[r²SCAN] monoclinic Al4SbPAs2 [#6], Li_i^{×}, 32-atom cell, from the pure elements (remark: doubtful: it includes the strain energy of another functional's geometry): formation enthalpy = 0.48 eV
[HSE] monoclinic AlInCu2O4 [#12], (0 1 0) slab, 7.7 Å film: CBM depth below vacuum = 4.12 eV
[GGA-PBE] monoclinic CoIrGe2 [#4], (0 0 1) slab, 4.8 Å film: WF = 4.65 eV
[r²SCAN] GeSi2C2Sn [P3m1], B substituting for C (next to 3 Si and 1 Sn), 1 in 8: DOS within ~0.4 eV of E_F = 0.072 states/eV per atom
[GGA-PBE] hexagonal AgScGe [#189], (10-10) slab, 15.7 Å film: computed band gap E_g = 0.00 eV
[PET-OMat-S (machine-learned potential)] cubic FeVSb: ΔE_f = -0.20 eV/atom
[GGA-PBEsol] rhombohedral BiAl3O6 [#146]: static dielectric constant ε_0 = 21.1
[GGA-PBE] WC-type NbN, (11-20) slab, 4.4 Å film: specific surface energy = 2.90 J m⁻²
[SevenNet-l3i5 (machine-learned potential)] monoclinic Ga5InAs3Sb3 [#8]: shear modulus (VRH average) = 21.77 GPa, Young's modulus (Voigt–Reuss–Hill average) = 55.88 GPa
[HSE06@PBE] CsCl-type CsBr [Pm-3m], (110) surface, 12.0 Å film: ionization energy = 6.05 eV [experimental value: CsBr (Pm-3m): ionisation energy = 7.29 eV (photoelectric threshold)]
[r²SCAN] theta-CuAl2 [#140], v_Cu^{×}, 24-atom cell: DOS within ~0.4 eV of E_F = 0.344 states/eV per atom
[PBE+D3(BJ)] hexagonal ordered Mo0.5W0.5Se2 [#187], v_W^{×}, 24-atom cell, from the pure elements: formation enthalpy = 4.83 eV
[PBE+D3(BJ)] α-Mg, (0001) slab, 10.3 Å film: WF = 3.78 eV [experimental value: work function = 3.84 eV (hcp, (0001) face)]
[GGA-PBEsol] hexagonal ordered Hf0.5Zr0.5 [#187], (11-20) slab, 6.3 Å film: average nearest-neighbor distance = 2.978 Å, extent of the slab's atomic coordinates along the surface normal = 4.476 Å, minimum distance between any two atoms = 2.975 Å
[SevenNet-l3i5 (machine-learned potential)] CoNiIn2 [P4/mmm], (110) surface, 4.4 Å film: specific surface energy = 0.82 J m⁻²
[DFT-LDA] hexagonal CdCsBr3, Al_Cd, 1 in 6 (remark: doubtful: it includes the strain energy of another functional's geometry): substitution energy E_sub = 0.40 eV
[DFT-LDA] SnSiO4 [Cmmm]: computed band gap E_g = 2.13 eV
[PET-OMat-S (machine-learned potential)] WAlN2 [P3m1], (11-20) surface, 7.5 Å film: specific surface energy = 1.55 J m⁻²
[GGA-PBE] orthorhombic NiPtGeSi [#31], (1 0 0) slab, 3.6 Å film: WF = 4.81 eV
[HSEsol] monoclinic Al5ScN6 [#12], P_N (site 2 of 2), 1 in 18: computed widest DOS gap near the Fermi level E_F = 3.354 eV, computed occupied-unoccupied gap = 3.354 eV
[r²SCAN] RbYS2 [R-3m], (11-20) surface, 4.1 Å film: specific surface energy = 0.51 J m⁻²
[r²SCAN] Nb3SnS8 [Imm2], neutral Nb vacancy (site 2 of 2), 24-atom cell, from the pure elements (remark: doubtful: it includes the strain energy of another functional's geometry): formation enthalpy = 3.85 eV
[GGA-PBEsol] hexagonal Hf2S [#194], (10-10) slab, 5.9 Å film: WF = 4.03 eV
[LDA (VWN)] cubic Cu [#225]: DOS within ~0.2 eV of E_F = 0.296 states/eV per atom, mean Fermi velocity ⟨v_F⟩ = 10.98 10⁵ m/s